DFT results

Compound; Space group; System; observed; Functional; Atomic volume [Å³ per atom]
Fe₃Co₄Pd; Pm; +0.75% biaxial strain in the (001) plane; -; DFT (PBEsol); 11
Ta7Nb; Pmmm; -; -; DFT (PBEsol); 18
Ta₄RhIn; I422; -; -; SOGGA11; 19
Sr₂AuAsO₆; C2/m; -1.5% biaxial strain in the (010) plane; -; MACE-MPA-0 (machine-learned potential); 14
CdZn₃O₄; P4̄m2; -; -; rSCAN; 13
Zn₃CdGa₂N₂O₄; P1; -1.5% uniaxial strain along [100]; -; DFT (PBEsol); 12
In2O3; P63mc; at 12 GPa; In2O3 (R-3c) at ambient pressure: volume 12.61 Å³/atom (diffraction); r2SCAN meta-GGA; 12
V₄CuNi₃; Fmm2; +1.5% biaxial strain in the (001) plane; -; r2SCAN meta-GGA; 12